{"formula": "CoPdNi2", "sg": "P4/mmm, tetragonal", "xc": "r2SCAN", "calculated bandgap [eV]": 0.00}
{"formula": "BaZnCd3", "sg": "I4mm, tetragonal", "xc": "HISS", "calculated bandgap [eV]": 0.00}
{"formula": "SnSi3", "sg": "Cmcm", "xc": "AM05", "calculated bandgap [eV]": 0.00}
{"formula": "SrZrCo2", "sg": "P4/mmm, tetragonal", "case": "at the lattice parameters of CaZrCo2", "xc": "r2SCAN", "calculated bandgap [eV]": 0.00}
{"formula": "Rb4AuI2Cl", "sg": "P2/m, monoclinic", "case": "at the lattice parameters of Cs4AuI2Cl", "xc": "HISS", "calculated bandgap [eV]": 3.86}
{"formula": "GaPO4", "sg": "I-4, tetragonal", "case": "under uniaxial strain of +1.5% in the [110] direction", "xc": "PBEsol", "calculated bandgap [eV]": 4.85, "expt.": "unstrained GaPO4 (P3121): band gap = 7.1 eV"}
{"formula": "CuGePS", "sg": "R3m, rhombohedral", "xc": "HSE06", "calculated bandgap [eV]": 0.65}
{"formula": "CaO3", "sg": "Aea2, orthorhombic", "xc": "r2SCAN", "calculated bandgap [eV]": 3.01}
{"formula": "BaCu4As2", "sg": "Cmmm, orthorhombic", "case": "(100) in-plane biaxial strain of -1.2%", "xc": "LDA", "calculated bandgap [eV]": 0.00}
{"formula": "ordered WSi0.5Ge0.5", "sg": "Cmmm, orthorhombic", "xc": "HSE06", "calculated bandgap [eV]": 0.00}
{"formula": "FeCo3Ga4", "sg": "P4/mmm, tetragonal", "xc": "HSE06", "remark": "doubtful: the cell isn't fully relaxed", "calculated bandgap [eV]": 0.00}
{"formula": "LaZrTaO6", "sg": "P42nm, tetragonal", "xc": "ωB97X", "calculated bandgap [eV]": 9.99}
{"formula": "BaZnCu2P2", "sg": "P-3m1, trigonal", "xc": "WC", "calculated bandgap [eV]": 0.00}
{"formula": "BaCuAs", "sg": "P-6m2, hexagonal", "case": "at the lattice parameters of BaPdAs", "xc": "r2SCAN", "remark": "doubtful: the gap is so narrow that the bands may be crossed or inverted", "calculated bandgap [eV]": 0.12}
{"formula": "AgAuBr2Cl2", "sg": "P-1, triclinic", "case": "(001) in-plane biaxial strain of -3%", "xc": "HSE06+D3(BJ)", "calculated bandgap [eV]": 1.37}
{"formula": "CuIn3N2S2", "sg": "P-4m2, tetragonal", "xc": "HISS", "calculated bandgap [eV]": 0.55}